Computed values

Crystal & Space group & Case & Functional & Calculated band gap [eV] & experiment \\
\hline
BaNi$_{2}$P$_{2}$ & I4/mmm & ε$_{biax}$ = +2.4% in the (001) plane & PBEsol+SOC & 0.00 & unstrained BaNi2P2 (I4/mmm): band gap 0 eV (a metal, no gap) \\
BeZnSi$_{2}$SbP$_{3}$ & P1 & - & PBEsol & 0.68 & - \\